First-principles data

According to DFT-PBEsol, Li3BaHg2 (space group P6/mmm) has a formation energy of -0.4 eV per atom.
At the DFT-r2SCAN level, SrInGa2Pb (space group I-4m2) shows a volume per atom of 26 Å^3/atom.
According to r2SCAN+rVV10, Hf3N4 (space group R-3m) has a volume per atom of 12 Å^3/atom. Experimentally, Hf3N4 (I-43d) has a volume of 10.75 Å³/atom (diffraction).
At the a symmetry test for piezoelectricity level, Li3H2F (space group Cmcm) shows a maximum energy harvesting figure of merit e31,f²/ε of 0.0 GPa, a hydrostatic piezoelectric coefficient dh of 0.0 pC/N, a maximum shear-mode piezoelectric charge coefficient of 0.0 pC/N and a highest piezoelectric coupling k² for thickness-shear vibration of 0.0 %.
At the DFT-r2SCAN level, HfZrO4 (space group I4_1/a) shows a calculated Eg of 4.9 eV.
According to DFT-r2SCAN, GeP2 (space group Pbam) has a formation energy of 0.0 eV per atom.
According to DD-r2SCANH with spin-orbit coupling, SrGaI5 (space group I-4) has a calculated Eg of 4.0 eV.
According to r2SCAN+rVV10, CaIn2Te4 (space group I-42m) has an average electron effective mass of 0.18 m₀.